First-principles data

Within GGA-PBE, AlBN2 (R3m) is found to have an average volume per atom of 8.3 Å^3/atom.
Within MACE-MPA-0 (machine-learned potential), LaYSc₂O₆ (Cm) is found to have an average volume per atom of 13.6 Å^3/atom.
PbSO3 (P21/m) was studied in r²SCAN, where its average volume per atom equals 14.7 Å^3/atom. Measurements on it find a volume of 14.77 Å³/atom (diffraction).
Within MACE-MPA-0 (machine-learned potential), PtPdNi₂Si₃Ge (Pm) is found to have an average volume per atom of 13.9 Å^3/atom.